{"compound": "ordered Ge0.75Si0.25", "space_group": "C2/m", "method": "Tersoff (force field)", "remark": "without LO-TO splitting", "highest phonon wavenumber at q = 0 (without LO–TO splitting) [cm⁻¹]": 485}
{"compound": "wurtzite indium monoantimonide", "system": "biaxial ε∥ = +1%, (0001) plane", "method": "PET-OMAD-S (machine-learned potential)", "remark": "without LO-TO splitting", "highest phonon wavenumber at q = 0 (without LO–TO splitting) [cm⁻¹]": 170, "measured": "unstrained InSb (zincblende, F-43m): highest zone-centre phonon 179.6 cm⁻¹ (300 K, polarized micro-Raman)"}
{"compound": "ordered In0.5Al0.5N", "space_group": "Pmc21", "system": "biaxial ε∥ = +1.6%, (001) plane", "method": "PET-OMat-S (machine-learned potential)", "remark": "without LO-TO splitting", "highest phonon wavenumber at q = 0 (without LO–TO splitting) [cm⁻¹]": 679}
{"compound": "trigonal Te", "space_group": "P3121", "system": "at 1.5 GPa", "method": "DFT (LDA)", "remark": "without LO-TO splitting", "highest phonon wavenumber at q = 0 (without LO–TO splitting) [cm⁻¹]": 126, "measured": "Te (crystalline tellurium, P3121) at ambient pressure: highest zone-centre phonon 142 cm⁻¹ (Raman scattering)"}
{"compound": "ordered Cd0.5Mg0.5Te", "space_group": "P3m1", "method": "PET-OMat-S (machine-learned potential)", "remark": "without LO-TO splitting", "highest phonon wavenumber at q = 0 (without LO–TO splitting) [cm⁻¹]": 237}
{"compound": "Ga4In4ScY3N12", "space_group": "P3m1", "method": "DFT-PBEsol", "remark": "without LO-TO splitting", "highest phonon wavenumber at q = 0 (without LO–TO splitting) [cm⁻¹]": 606}
{"compound": "Al4PAsSb2", "space_group": "Cm", "method": "DFT-PBEsol", "remark": "without LO-TO splitting", "highest phonon wavenumber at q = 0 (without LO–TO splitting) [cm⁻¹]": 407}
{"compound": "diantimony tritelluride", "space_group": "R-3m", "system": "biaxial ε∥ = -3%, (0001) plane", "method": "r²SCAN+rVV10", "remark": "without LO-TO splitting", "highest phonon wavenumber at q = 0 (without LO–TO splitting) [cm⁻¹]": 185, "measured": "unstrained Sb2Te3 (rhombohedral, R-3m): highest zone-centre phonon 165 cm⁻¹ (Raman spectroscopy)"}
{"compound": "Sn3SiGe4", "space_group": "P3m1", "system": "-1% biaxial strain in the (11-20) plane", "method": "GFN1-xTB (tight binding)", "remark": "without LO-TO splitting", "highest phonon wavenumber at q = 0 (without LO–TO splitting) [cm⁻¹]": 295}
{"compound": "NiPdSi", "space_group": "P63/mmc", "method": "revPBE", "remark": "without LO-TO splitting", "highest phonon wavenumber at q = 0 (without LO–TO splitting) [cm⁻¹]": 353}
{"compound": "AlB5P6", "space_group": "P-6m2", "method": "PBE+D3(BJ)", "remark": "without LO-TO splitting", "highest phonon wavenumber at q = 0 (without LO–TO splitting) [cm⁻¹]": 946}
{"compound": "KHfAsCl2", "space_group": "P-6m2", "method": "PET-OMat-S (machine-learned potential)", "remark": "without LO-TO splitting", "highest phonon wavenumber at q = 0 (without LO–TO splitting) [cm⁻¹]": 269}
{"compound": "rock-salt scandium(III) nitride", "system": "biaxial ε∥ = +2%, (111) plane", "method": "DFT-PBE", "remark": "without LO-TO splitting", "highest phonon wavenumber at q = 0 (without LO–TO splitting) [cm⁻¹]": 252, "measured": "ScN (Fm-3m): highest zone-centre phonon 340.7 cm⁻¹ (film, spectroscopic ellipsometry)"}
{"compound": "Na2SnWO6", "space_group": "R-3", "method": "PET-OMAD-S (machine-learned potential)", "remark": "without LO-TO splitting", "highest phonon wavenumber at q = 0 (without LO–TO splitting) [cm⁻¹]": 885}
{"compound": "Ir3CoZr4Sb4", "space_group": "P-43m", "method": "MACE-MPA-0 (machine-learned potential)", "remark": "without LO-TO splitting", "highest phonon wavenumber at q = 0 (without LO–TO splitting) [cm⁻¹]": 221}
{"compound": "beta-indium(II) selenide", "space_group": "P63/mmc", "method": "DFT (LDA)", "remark": "without LO-TO splitting", "highest phonon wavenumber at q = 0 (without LO–TO splitting) [cm⁻¹]": 236, "measured": "highest zone-centre phonon 227 cm⁻¹ (micro-Raman at room temperature)"}
{"compound": "sphalerite-type cadmium(II) selenide", "method": "bond-order (force field)", "remark": "without LO-TO splitting", "highest phonon wavenumber at q = 0 (without LO–TO splitting) [cm⁻¹]": 226, "measured": "zone-centre TO phonon 169 cm⁻¹ (zincblende, 300 K)"}
{"compound": "Ti4SiPd", "space_group": "P-6m2", "method": "PET-OMat-S (machine-learned potential)", "remark": "without LO-TO splitting", "highest phonon wavenumber at q = 0 (without LO–TO splitting) [cm⁻¹]": 341}
{"compound": "Bi2Li2Se3S", "space_group": "Imm2", "method": "PET-MAD-S 1.6 (machine-learned potential)", "remark": "without LO-TO splitting", "highest phonon wavenumber at q = 0 (without LO–TO splitting) [cm⁻¹]": 207}
{"compound": "Mg3As2", "space_group": "P-3m1", "system": "on the lattice of Mg3Sb2", "method": "PBE+D3", "remark": "without LO-TO splitting", "highest phonon wavenumber at q = 0 (without LO–TO splitting) [cm⁻¹]": 227}
{"compound": "Pd2LaGe2", "space_group": "I4/mmm", "system": "under 2 GPa", "method": "PET-MAD-S 1.6 (machine-learned potential)", "remark": "without LO-TO splitting", "highest phonon wavenumber at q = 0 (without LO–TO splitting) [cm⁻¹]": 220}
{"compound": "Zn2CdTe3", "space_group": "I-4m2", "system": "[001], [110] shear strain component = +4.5%", "method": "r²SCAN+D3(BJ)-ATM", "remark": "without LO-TO splitting", "highest phonon wavenumber at q = 0 (without LO–TO splitting) [cm⁻¹]": 187}
{"compound": "NiAs-type aluminum monophosphide", "system": "biaxial ε∥ = +1%, (0001) plane", "method": "GFN1-xTB (tight binding)", "remark": "without LO-TO splitting", "highest phonon wavenumber at q = 0 (without LO–TO splitting) [cm⁻¹]": 275}
{"compound": "B2 cobalt monoaluminide", "system": "biaxial ε∥ = +1%, (001) plane", "method": "DFT-PBE", "remark": "without LO-TO splitting", "highest phonon wavenumber at q = 0 (without LO–TO splitting) [cm⁻¹]": 320}
{"compound": "AlGa3Bi4", "space_group": "P-43m", "method": "PET-OMAD-S (machine-learned potential)", "remark": "without LO-TO splitting", "highest phonon wavenumber at q = 0 (without LO–TO splitting) [cm⁻¹]": 270}
{"compound": "CeAsO", "space_group": "P4/nmm", "method": "MACE-MPA-0 (machine-learned potential)", "remark": "without LO-TO splitting", "highest phonon wavenumber at q = 0 (without LO–TO splitting) [cm⁻¹]": 346}
{"compound": "elemental gallium-I", "system": "biaxial ε∥ = -3.6%, (001) plane", "method": "SevenNet-0 (machine-learned potential)", "remark": "doubtful: it relaxed to a cell whose proportions differ from the given one's by over 8%; without LO-TO splitting", "highest phonon wavenumber at q = 0 (without LO–TO splitting) [cm⁻¹]": 188, "measured": "unstrained Ga (Cmce): highest zone-centre phonon 246 cm⁻¹ (Raman scattering)"}
{"compound": "antifluorite dilithium telluride", "space_group": "Fm-3m", "system": "+2.25% uniaxial deformation along [001]", "method": "PBEsol+D3(BJ)", "remark": "without LO-TO splitting", "highest phonon wavenumber at q = 0 (without LO–TO splitting) [cm⁻¹]": 354}
{"compound": "WSSe", "system": "freestanding sheet, ΔL/L0 = +3% along the in-plane direction orthogonal to a shortest lattice vector, other dimensions clamped", "method": "GFN1-xTB (tight binding)", "remark": "without LO-TO splitting", "highest phonon wavenumber at q = 0 (without LO–TO splitting) [cm⁻¹]": 404}
{"compound": "ordered AlP0.75As0.25", "space_group": "Amm2", "method": "PBE+D3(BJ)", "remark": "without LO-TO splitting", "highest phonon wavenumber at q = 0 (without LO–TO splitting) [cm⁻¹]": 438}
{"compound": "ZrHfPb2O6", "space_group": "P4/mmm", "system": "under 8 GPa", "method": "DFT (LDA)", "remark": "without LO-TO splitting", "highest phonon wavenumber at q = 0 (without LO–TO splitting) [cm⁻¹]": 843}
{"compound": "CdLi6O4", "space_group": "P42/nmc", "method": "DFT-PBE", "remark": "without LO-TO splitting", "highest phonon wavenumber at q = 0 (without LO–TO splitting) [cm⁻¹]": 640}